| formula | space group | case | method | remark | result | experimental value |
|---|---|---|---|---|---|---|
| BiZrO4 | P-1, No. 2 | - | HSE06 | - | mean atomic volume 13.2 Å^3/atom | - |
| Sc4Mg3Cu | P4/mmm, No. 123 | temperature: 300 | PET-MAD, anharmonic (SCPH), on a structure that the potential relaxed and DFT didn't | - | static frequency of the softest supercell mode at 300 K from SCPH with an MLIP 34 cm-1; lowest cell-doubling ω_static (SCPH, 300 K, MLIP) 34 cm-1; lattice anharmonicity σ for thermal plus zero-point displacements at 300 K by SCPH with a machine-learning force field 0.25; SCPH phonon free energy at 300 K using a machine learning interatomic potential -21.7 meV/atom; SCPH stabilisation temperature with a machine-learned force field 0.0 K; degree of anharmonicity σ at 300 K from SCPH with a machine-learning interatomic potential, neglecting zero-point vibrations 0.24 | - |
| SiSeS | P21/c | - | r2SCAN+D4 | - | magnetic moment per atom 0.00 μB per atom | - |
| Zn2WO4(SeO3) | P2_1, No. 4 | - | HSE06 | - | computed min. direct gap 5.84 eV; calculated density 5.24 g/cm^3; signed distance to the hull of all other phases (positive above) 11 meV/atom | - |
| GeCl | R-3m, No. 166 | (0001) slab | r2SCAN | - | surface formation energy 0.02 J m-2 | - |
| chalcopyrite copper aluminum ditelluride | - | - | DD-RSH-CAM with spin-orbit coupling | - | computed energy gap 2.37 eV | band gap = 2.06 eV (approximate) |
| ScCo | Pm-3m | - | r2SCAN | - | largest local moment 1.18 μB; saturation magnetic polarisation Js 0.00 T; absolute DOS spin polarization at EF 0.00 % | - |
| potassium aluminum molybdate (KAlMo2O8) | P-3m1, No. 164 | (0001) slab | r2SCAN | may be polar | surface formation energy 0.85 J m-2 | - |
| Bi17W3O34 | P1 | - | derived from Berry phases for the Born charges (r2SCAN+U) | - | maximum principal-axis Born charge Z* for W 8.39 e | - |
| Mo2Te3Se | P3m1 | - | HSE06+D3 | - | computed min. direct gap 1.40 eV; calculated density 8.29 g/cm^3; signed distance to the hull of all other phases (positive above) 19 meV/atom | - |
| Ag2InAlSe4 | I-4, No. 82 | - | HSE06 | - | mean atomic volume 26.5 Å^3/atom | - |
| Sr6ScAl(BO3)6 | R-3 | - | r2SCAN | - | calculated density 4.19 g/cm^3; signed distance to the hull of all other phases (positive above) -17 meV/atom; cohesive energy Ec 6.48 eV atom⁻¹ | - |
| Cu2SnTeS2 | Imm2 | (112) surface | r2SCAN | may be polar | surface formation energy 0.33 J m-2 | - |
| GaMo4Te4Se4 | F-43m, No. 216 | - | r2SCAN | - | TDDFT absorption depth at 30.4 nm 20.4 nm; TDDFT absorption depth at 58.4 nm 16.5 nm; TDDFT reflectance at 30.4 nm 0.36 %; TDDFT reflectance at 58.4 nm 10.0 % | - |
| chalcostibite copper antimony disulfide | Pnma, No. 62 | - | strained cells' levels (r2SCAN, without spin-orbit coupling) | - | CBM deformation potential E_def 3.4 eV | - |
| HfMoZn4 | F-43m | (331) surface | r2SCAN | - | surface formation energy 2.04 J m-2 | - |
| Be2Si2As3P | C2, No. 5 | - | r2SCAN+rVV10 | - | mean atomic volume 18.2 Å^3/atom | - |
| perovskite NdRhO3 | Pnma, No. 62 | - | Meep, on r2SCAN with the gap of HSE06 | - | WGP extinction ratio at 193 nm 31.9 dB; TM transmittance of the wire-grid polarizer at 193 nm 27 % | - |
| Zn4OSe3 | P-43m, No. 215 | - | PBEsol, with the gap widened to HSE06's | - | electronic dielectric constant with a scissor shift to the HSE06 band gap 6.5; static relative permittivity εr with the bandgap opened to match HSE06 11.2 | - |
| In4Sb2S9 | P-3c1, No. 165 | - | HSE06 | - | computed min. direct gap 1.54 eV | - |
| HfZr3O8 | P1 | - | r2SCAN | - | compression modulus 210 GPa | - |
| Bi2Sn3Te6 | R-3m | - | r2SCAN+rVV10 | - | highest AO figure of merit for longitudinal acoustic waves 17786.3 10⁻¹⁵ s³/kg; largest Brillouin scattering figure of merit n⁷p²/ρv 265495 10⁻⁹ m² s/kg; pressure dependence of the mean index of refraction d⟨n⟩/dP 344.84 10⁻³ per GPa; max. stress optical coefficient (SOC) 314.72 per TPa | - |
| HgTe | F-43m | - | HSE06+D3 | - | mean atomic volume 33.5 Å^3/atom | volume = 34.01 Å³/atom (diffraction) |
| TaNbO4 | I41 | - | r2SCAN | - | magnetic moment per atom 0.00 μB per atom | - |
| In4SnSe4 | Pa-3 | - | r2SCAN | - | formation energy per atom -0.61 eV atom⁻¹ | - |
| BaInSn | P3m1, No. 156 | spin-orbit: if heavy | the Boltzmann equation for a metal (r2SCAN, scaled by Ziman's formula, with PBEsol's spin-orbit correction) | - | phonon-limited resistivity at 77 K from the Ziman formula (r2SCAN, including any spin-orbit correction) 22.80 μΩ cm | - |
| Ag2HgGeTe3S | Cm, No. 8 | - | r2SCAN+rVV10 | - | magnetic moment per atom 0.00 μB per atom | - |
| Bi3Se2S | P-3m1, No. 164 | - | HSE06, intrinsic part, bands filled at 300 K | - | spin-Hall conductivity (SHC) at the HSE06 level 79 ħ/e S/cm; HSE06 spin Hall conductivity with spin polarization parallel to the spin current 86 ħ/e S/cm | - |
| Ga2SeS | P3m1, No. 156 | - | an independent-particle absorption spectrum (r2SCAN, shifted to HSE06's gap) | - | computed optical absorption edge minus bandgap 0.94 eV; Δn(589 nm) 0.005; optical constant n at 589 nm 2.99 | - |
| Cs6GaSb3 | P21/m | - | r2SCAN | - | compression modulus 13 GPa | - |
| cubic perovskite strontium titanate | - | - | MPB, on r2SCAN with the gap of HSE06 | - | lower wavelength bound of a waveguide's anomalous-dispersion regime 693 nm | - |
| Y3VO6 | Cmc2_1, No. 36 | - | HSE06 | - | computed min. direct gap 3.08 eV | - |